First-principles data

r²SCAN predicts that sillimanite (Al2SiO5) (space group Pnma) has a lattice constant a of 7.670 Å, a lattice constant b of 5.768 Å, a lattice constant c of 7.497 Å, a density of 3.245 g/cm³, a mean distance to the nearest neighbour of 1.677 Å and a shortest distance from Al to its first shell of neighbours of 1.710 Å. In experiments on it, a = 7.488, b = 7.681 Å (sillimanite, single crystal, 298 K, Pbnm setting, single-crystal X-ray diffraction, on the paper's own axes) and the density is 3.247 g/cm³ (sillimanite, 298 K).
PBE predicts that rock-salt TiN (space group Fm-3m) (+0.5% uniaxial strain along [111]) has a lattice constant a of 4.253 Å, a density of 5.343 g/cm³, a mean distance to the nearest neighbour of 2.126 Å, a shortest distance from Ti to its first shell of neighbours of 2.126 Å, a longest distance from Ti to its first shell of neighbours of 2.126 Å and a mean transverse strain of -0.129 %. Measurements on unstrained TiN (Fm-3m) find a density of 5.43 g/cm³ (theoretical (fully dense) value). Measurements on unstrained TiN (rock salt, Fm-3m) find a = 4.24 Å (300 K).
r²SCAN predicts that TaNbMoP3 (space group Amm2) (+1% uniaxial strain along [100]) has a lattice constant a of 6.596 Å, a lattice constant b of 3.281 Å, a lattice constant c of 17.10 Å, a density of 8.303 g/cm³, a mean distance to the nearest neighbour of 2.497 Å and a shortest distance from Nb to its first shell of neighbours of 2.526 Å.
PBEsol predicts that Mo2Co (space group Fm-3m) has a lattice constant a of 5.663 Å, a density of 9.172 g/cm³, a mean distance to the nearest neighbour of 2.452 Å, a shortest distance from Co to its first shell of neighbours of 2.452 Å and a longest distance from Co to its first shell of neighbours of 2.452 Å.
PBE+D3(BJ) predicts that Sn4S7Se (space group Cm) (-3% biaxial strain in the (100) plane) has a lattice constant a of 13.48 Å, a lattice constant b of 3.580 Å, a lattice constant c of 12.39 Å, a density of 4.869 g/cm³, a mean distance to the nearest neighbour of 2.561 Å and a shortest distance from Se to its first shell of neighbours of 2.666 Å.
r²SCAN gives NbWGeSi3 (space group Cm) (at 2 GPa) a lattice constant a of 8.661 Å, a lattice constant b of 3.259 Å, a lattice constant c of 6.531 Å, a density of 8.421 g/cm³, a mean distance to the nearest neighbour of 2.632 Å and a shortest distance from Nb to its first shell of neighbours of 2.666 Å.
PBEsol gives trigonal Te (space group P3121) a lattice constant a of 4.314 Å, a lattice constant c of 5.964 Å, a density of 6.614 g/cm³ and a mean distance to the nearest neighbour of 2.912 Å. Measurements on it find a = 4.457, c = 5.927 Å (A8 (Se type), hexagonal, 298 K) and a density of 6.24 g/cm³ (hexagonal-rhombohedral, 293 K).
PBE gives defect chalcopyrite CdGa2Te4 (space group I-4) a lattice constant a of 6.252 Å, a lattice constant c of 12.00 Å, a density of 5.396 g/cm³ and a mean distance to the nearest neighbour of 2.698 Å. As measured, it has a = 6.093, c = 11.81 Å (defect chalcopyrite, 298 K) and a density of 5.77 g/cm³ (defect chalcopyrite).
PBE+D3(BJ) predicts that HfVS4 (space group P-6m2) (spins ferromagnetic) has a lattice constant a of 3.341 Å, a lattice constant c of 11.75 Å, a density of 5.228 g/cm³ and a mean distance to the nearest neighbour of 2.456 Å.
PBEsol predicts that wurtzite zinc sulfide has a lattice constant a of 3.785 Å, a lattice constant c of 6.212 Å, a density of 4.198 g/cm³ and a mean distance to the nearest neighbour of 2.321 Å. Experimentally, it has a = 3.82, c = 6.25 Å (wurtzite) and a density of 4.09 g/cm³ (wurtzite 2H, X-ray density).
PBEsol gives ordered W0.5Mo0.5O3 (space group P4mm) (-2% biaxial strain in the (001) plane) a lattice constant a of 5.198 Å, a lattice constant c of 4.055 Å, a density of 5.695 g/cm³, a mean distance to the nearest neighbour of 1.798 Å, a shortest distance from O to its first shell of neighbours of 1.709 Å and a longest distance from O to its first shell of neighbours of 1.877 Å.
LDA gives ordered Zr0.2Ti0.8N (space group R-3m) (-0.8% biaxial strain in the (0001) plane) a lattice constant a of 2.979 Å, a lattice constant c of 37.06 Å, a density of 6.170 g/cm³, a mean distance to the nearest neighbour of 2.102 Å, a shortest distance from Ti to its first shell of neighbours of 2.080 Å and a longest distance from Ti to its first shell of neighbours of 2.101 Å.
PBE gives ordered AlP0.6As0.4 (space group R3m) a lattice constant a of 3.956 Å, a lattice constant c of 48.46 Å, a density of 2.865 g/cm³, a mean distance to the nearest neighbour of 2.406 Å, a shortest distance from As to its first shell of neighbours of 2.445 Å and a longest distance from As to its first shell of neighbours of 2.475 Å.
PBE predicts that ordered Cd0.25Zn0.75 (space group Pmm2) (+1.6% uniaxial strain along [010]) has a lattice constant a of 2.990 Å, a lattice constant b of 4.411 Å, a lattice constant c of 5.250 Å, a density of 7.401 g/cm³, a mean distance to the nearest neighbour of 2.777 Å and a shortest distance from Zn to its first shell of neighbours of 2.747 Å.
PBE+U gives Co3VAlO6 (space group Cm) a lattice constant a of 5.466 Å, a lattice constant b of 3.295 Å, a lattice constant c of 14.09 Å and a β of the conventional cell of 97.00 °.
PBE gives Cd3F2Br2Cl2 (space group Fmmm) (-0.5% uniaxial strain along [001]) a lattice constant a of 8.624 Å, a lattice constant b of 10.82 Å, a lattice constant c of 11.52 Å, a density of 3.744 g/cm³, a mean distance to the nearest neighbour of 2.408 Å and a shortest distance from F to its first shell of neighbours of 2.156 Å.
PBEsol gives KBaFe4As4 (space group C2/m) a lattice constant a of 13.60 Å, a lattice constant b of 3.822 Å, a lattice constant c of 7.599 Å, a density of 6.115 g/cm³, a mean distance to the nearest neighbour of 2.506 Å and a β of the conventional cell of 105.9 °.
PBE+D3(BJ) predicts that LaOBiS2 (space group P4/nmm) (+0.75% uniaxial strain along [110]) has a lattice constant a of 4.035 Å, a lattice constant c of 13.88 Å, a density of 6.294 g/cm³, a mean distance to the nearest neighbour of 2.521 Å, a shortest distance from S to its first shell of neighbours of 2.500 Å and a longest distance from S to its first shell of neighbours of 2.879 Å. In the lab, unstrained LaOBiS2 (tetragonal layered, CeOBiS2 type, P4/nmm) shows a = 4.065, c = 13.861 Å (300 K, synchrotron powder XRD).
PBE+D3(BJ) predicts that W2Se3Te (space group P3m1) (P3m1 order with 6% unlike pairs) has a lattice constant a of 3.333 Å, a lattice constant c of 13.03 Å, a density of 9.699 g/cm³ and a mean distance to the nearest neighbour of 2.570 Å.
PBE+D3(BJ) gives Mo4S6SeTe (space group Pm) (at 2 GPa) a lattice constant a of 5.509 Å, a lattice constant b of 3.185 Å, a lattice constant c of 12.13 Å, a density of 6.105 g/cm³, a mean distance to the nearest neighbour of 2.430 Å and a shortest distance from Mo to its first shell of neighbours of 2.385 Å.
r²SCAN gives In2PSb (space group P-4m2) a lattice constant a of 4.399 Å, a lattice constant c of 6.247 Å, a density of 5.253 g/cm³ and a mean distance to the nearest neighbour of 2.656 Å.
PBEsol gives EuIn2Si2 (space group P4mm) (-1.2% uniaxial strain along [001]) a lattice constant a of 4.391 Å, a lattice constant c of 7.034 Å, a density of 5.360 g/cm³, a mean distance to the nearest neighbour of 2.780 Å, a shortest distance from Si to its first shell of neighbours of 2.675 Å and a longest distance from Si to its first shell of neighbours of 3.170 Å.
PBEsol gives La2NiAlO6 (space group P4/mmm) a lattice constant a of 3.789 Å, a lattice constant c of 7.507 Å, a density of 7.079 g/cm³ and a mean distance to the nearest neighbour of 2.036 Å.
rev-vdW-DF2 predicts that WMo3S3Te5 (space group Pm) (-0.8% biaxial strain in the (001) plane) has a lattice constant a of 5.783 Å, a lattice constant b of 3.366 Å, a lattice constant c of 14.01 Å, a density of 7.350 g/cm³, a mean distance to the nearest neighbour of 2.537 Å and a shortest distance from Mo to its first shell of neighbours of 2.411 Å.
PBE gives magnesium metagermanate (space group I4/mcm) (at 2.5 GPa) a lattice constant a of 5.156 Å, a lattice constant c of 7.365 Å, a density of 4.917 g/cm³, a mean distance to the nearest neighbour of 1.946 Å, a shortest distance from Mg to its first shell of neighbours of 2.225 Å and a longest distance from Mg to its first shell of neighbours of 2.225 Å. Measurements on MgGeO3 (ilmenite, R-3) at ambient pressure find a density of 4.97 g/cm³.
PBE+U predicts that BaCdFe4O8 (space group Imm2) has a lattice constant a of 8.281 Å, a lattice constant b of 9.387 Å and a lattice constant c of 5.237 Å.
PBE gives orthorhombic barium indate (+1.5% uniaxial strain along [001]) a lattice constant a of 16.74 Å, a lattice constant b of 6.210 Å, a lattice constant c of 6.135 Å, a density of 6.086 g/cm³, a mean distance to the nearest neighbour of 2.243 Å and a shortest distance from Ba to its first shell of neighbours of 2.673 Å. Experimentally, Ba2In2O5 (Ima2) has a = 16.754, b = 6.105, c = 5.973 Å (diffraction, on the paper's own axes).
PBE gives rock-salt ScAs (space group Fm-3m) a lattice constant a of 5.482 Å, a density of 4.834 g/cm³ and a mean distance to the nearest neighbour of 2.741 Å. Measurements on it find a = 5.49 Å (rock-salt).
r²SCAN gives Ti4VCN4 (space group Immm) (-1% biaxial strain in the (001) plane) a lattice constant a of 2.961 Å, a lattice constant b of 4.173 Å, a lattice constant c of 15.08 Å, a density of 5.533 g/cm³, a mean distance to the nearest neighbour of 2.087 Å and a shortest distance from Ti to its first shell of neighbours of 2.087 Å.
PBEsol predicts that FeMnSSe (space group R3m) has a lattice constant a of 3.482 Å, a lattice constant c of 16.42 Å, a density of 6.407 g/cm³, a mean distance to the nearest neighbour of 2.337 Å, a shortest distance from Mn to its first shell of neighbours of 2.394 Å and a longest distance from Mn to its first shell of neighbours of 2.596 Å.
PBE gives h-barium titanate a lattice constant a of 5.763 Å, a lattice constant c of 14.05 Å, a density of 5.750 g/cm³, a mean distance to the nearest neighbour of 2.154 Å, a shortest distance from O to its first shell of neighbours of 1.967 Å and a longest distance from O to its first shell of neighbours of 2.010 Å. As measured, it has a = 5.735, c = 14.05 Å (hexagonal) and a density of 5.806 g/cm³ (hexagonal).
PBEsol gives SrCaTi2O6 (space group I-42m) (-1.5% biaxial strain in the (001) plane) a lattice constant a of 5.326 Å, a lattice constant c of 7.892 Å, a density of 4.738 g/cm³, a mean distance to the nearest neighbour of 2.045 Å, a shortest distance from O to its first shell of neighbours of 1.927 Å and a longest distance from O to its first shell of neighbours of 1.973 Å.